Calculated properties

Sr₂BiI, film, in (112̄0) orientation,, with a thickness of about 10 Å, orientation given in the ordered crystal's own axes by HSE03 -> calculated electronic band gap 1.13 eV
YLuCl6 in Fm-3m by HSE06@PBE -> calculated electronic band gap 5.66 eV
CrRu₂ in Pnma, (010) face, film 4.0 angstroms in thickness by PBEsol+SOC -> calculated electronic band gap 0.00 eV
Sc₂HfGa in P4/mmm, (110) face, film 9.0 angstroms in thickness by PBEsol+SOC -> calculated electronic band gap 0.00 eV
VS₂N₃Cl₂ in P1̄ by HSE06+D3 -> calculated electronic band gap 1.81 eV
Ti₂RhC in R3̄m by HSE12 -> calculated electronic band gap 0.00 eV
Mg₃CTe in Pm3̄m by LDA -> calculated electronic band gap 0.69 eV
KRb₃Li₄Te₄ in I4mm by HSE06 -> calculated electronic band gap 3.11 eV
KCrS₂ (potassium chromium disulfide) in P3̄m1, (112̄0) face, film 5.4 angstroms in thickness by HSE06 -> calculated electronic band gap 1.10 eV
TiRuAgAl in I4̄m2, (100) face, film 3.7 angstroms in thickness by HSE06 -> calculated electronic band gap 0.00 eV
MgZn₂CdO₄ in Pmmm by PBEsol -> calculated electronic band gap 0.62 eV
Zr₂WVC₄ in R3m, (112̄0) face, film 7.9 angstroms in thickness by HSE12s -> calculated electronic band gap 0.00 eV
TaPd₂Cu in P4/mmm, (110) face, film 8.0 angstroms in thickness by r²SCAN -> calculated electronic band gap 0.00 eV
Rb₂ZrCl₄Br₂ in I4/m by LDA -> calculated electronic band gap 3.09 eV [measured: Rb2ZrCl4Br2 (alloy, Fm-3m): optical gap = 3.78 eV (optical band gap)]
VNbCSn in P6̄m2, (112̄0) face, film 4.7 angstroms in thickness by HSE06 -> calculated electronic band gap 0.00 eV
GeO₂ (germanium dioxide) in Pna2₁ by HSEsol -> calculated electronic band gap 5.61 eV [measured: GeO2 (rutile, P42/mnm): band gap = 4.68 eV]